DFT results

1. CaPd3O6 in Cmmm: r2SCAN, at 300 K with vibrations volume at 300 K with vibrations by r2SCAN 11.75 Å³ per atom
2. HgGe5Si2SbAs in C2, #5: r2SCAN volume 26.7 Å³ per atom
3. Ga6Au6RhMg4 in Im-3m, #229: PBEsol density 10.41 g/cm³, energy above competing phases 25 meV/atom, states at Fermi level 0.19 per eV per atom
4. Pb12Bi2Se15 in Cmcm: r2SCAN+rVV10 volume 28.9 Å³ per atom
5. KBOF3 in P-1, element: O, hole: whole: r2SCAN, with a whole hole first inflection of the O K edge with a whole hole 532.5 eV, first peak of the O K edge with a whole hole 532.9 eV, cross-section at the first peak of the O K edge with a whole hole 4.178 Mb, tallest peak of the O K edge with a whole hole 532.9 eV
6. InMoO2 in R-3m: r2SCAN+U shear modulus 43 GPa, Young's modulus 116 GPa
7. Os2Ru2ThAs10P2 in C2/m, #12: PBEsol shear modulus 100 GPa, Young's modulus 246 GPa
8. HfBr2 in P63/mmc, temperature: 300: r2SCAN+rVV10 lattice thermal conductivity in its best direction at 300 K by the Boltzmann equation in r2SCAN 26.62 W/(m K), mean lattice thermal conductivity with one isotope of each element at 300 K by the Boltzmann equation in r2SCAN 18.61 W/(m K), share of the heat-carrying phonons' scattering that is by four-phonon collisions at 300 K by the Boltzmann equation in r2SCAN 6.7 %, free path beyond which half of the heat is carried at 300 K by the Boltzmann equation in r2SCAN 84.2 nm, lattice thermal conductivity along a at 300 K by the Boltzmann equation in r2SCAN 26.62 W/(m K), lattice thermal conductivity along b at 300 K by the Boltzmann equation in r2SCAN 26.62 W/(m K)
9. Au5Cu10Cs4 in P4/n, #85: r2SCAN calculated band gap 0.00 eV
10. NiCu3SiS5 in P1, #1: r2SCAN largest atomic moment 1.20 μB, magnetisation 0.00 T, size of the spin polarisation at Fermi level 0.00 %, lead of parallel spins over the best other order -28 meV per magnetic atom
11. ThSi2-type BaGe2 in I41/amd: r2SCAN volume 28.2 Å³ per atom [expt.: volume = 27.76 Å³/atom (diffraction)]
12. ThYN2 in I41/amd, #141, spin-orbit: if heavy: the Boltzmann equation for a metal (r2SCAN, scaled by Ziman's formula, with PBEsol's spin-orbit correction) phonon-limited resistivity at 77 K by Ziman's formula in r2SCAN, with any correction for spin-orbit coupling 1.06 μΩ cm
13. BaSiF6 in R-3m, #166: r2SCAN formation energy -3.84 eV per atom [expt.: formation enthalpy = -2894 kJ/mol (298 K)]
14. Sc4ZnAl3 in R-3m: r2SCAN phonon-limited resistivity at 300 K along the best direction in r2SCAN, with any correction for spin-orbit coupling 17.54 μΩ cm
15. TiHgCu2Te4 in P-42m, #111, temperature: 300: Boltzmann equation in PET-MAD, on a structure that the potential relaxed and DFT didn't share of the lattice thermal conductivity that is tunnelling between modes at 300 K by the Boltzmann equation in a learned potential 3.87 %, share of the heat-carrying phonons' scattering that is by four-phonon collisions at 300 K by the Boltzmann equation in a learned potential 28.5 %, free path beyond which half of the heat is carried at 300 K by the Boltzmann equation in a learned potential 45.3 nm, lattice thermal conductivity along a at 300 K by the Boltzmann equation in a learned potential 1.40 W/(m K), lattice thermal conductivity along b at 300 K by the Boltzmann equation in a learned potential 1.40 W/(m K), lattice thermal conductivity along c at 300 K by the Boltzmann equation in a learned potential 1.05 W/(m K)
16. TcZr8 in R-3, #148, spin-orbit: if heavy: r2SCAN logarithmic mean energy of the phonons that couple in r2SCAN, with any correction for spin-orbit coupling 5.6 meV, London penetration depth without defects in r2SCAN, with any correction for spin-orbit coupling 102 nm, coherence length without defects 9 nm, spread of the superconducting gap over the Fermi surface in r2SCAN, with any correction for spin-orbit coupling 21 %, product of λ and the phonons' mean square energy in r2SCAN, with any correction for spin-orbit coupling 208 meV²
17. MgAgF5 in P-1, #2: r2SCAN shear modulus 23 GPa, Young's modulus 58 GPa
18. CoBa2B6O12 in R-3, #148: PBEsol+U (remark: with a line 99% as strong at 1224 cm⁻¹) frequency of the strongest infrared line 1384 cm⁻¹
19. TaBiO4 in C2/c, #15: HSE06 calculated band gap 4.18 eV [expt.: TaBiO4 (phase not stated): band gap = 2.6 eV]
20. (102) Ir2SrAs2 surface in P4/nmm, #129: r2SCAN surface energy 0.73 J/m²
21. Al4InAgTe8 in C2, #5: HSE06 calculated least direct gap 1.23 eV
22. Cu4Sn3Ge in P-6m2: anisotropic Eliashberg theory in r2SCAN superconducting temperature by anisotropic Eliashberg theory in r2SCAN 0.5 K
23. Zn2AuInSn2Te8 in P-4: r2SCAN net magnetic moment 0.00 μB per atom
24. Sc3BO6 in Cmc21, #36: r2SCAN+rVV10 formation energy -3.57 eV per atom
25. Ba2Hg(BO3)2 in C2/m: r2SCAN0, of the electrons alone, at long wavelengths birefringence 0.099, refractive index 1.820
26. Ru4Ag3Te8SeCl in Pm, #6: r2SCAN net magnetic moment 0.00 μB per atom
27. CaC6 in P6/mmm, #191: r2SCAN formation energy -0.06 eV per atom
28. AlZnON in P3m1, #156, temperature: 300, grain: 20: Boltzmann equation in the hybrid HSE06 mean lattice thermal conductivity at 300 K by the Boltzmann equation in HSE06 61.68 W/(m K), lattice thermal conductivity in its worst direction at 300 K by the Boltzmann equation in HSE06 49.87 W/(m K), ratio of the best direction's lattice thermal conductivity to the worst's at 300 K by the Boltzmann equation in HSE06 1.36, mean width of the phonons, as a share of their frequency, at 300 K by the Boltzmann equation in HSE06 0.53 %, share of the lattice thermal conductivity that is tunnelling between modes at 300 K by the Boltzmann equation in HSE06 0.11 %, mean lattice thermal conductivity in HSE06 at 300 K in grains of 20 nm 13.2 W/(m K)
29. ScInMoO6 in Pbcn: r2SCANh calculated band gap 3.29 eV
30. β-Ca2SiO4 in P21/c, #14: HSE06 calculated band gap 6.65 eV
31. Zr2CN in Fd-3m, #227: r2SCAN formation energy -1.53 eV per atom
32. ZnMn2WN4 in I-42m: HSE06 volume 12.7 Å³ per atom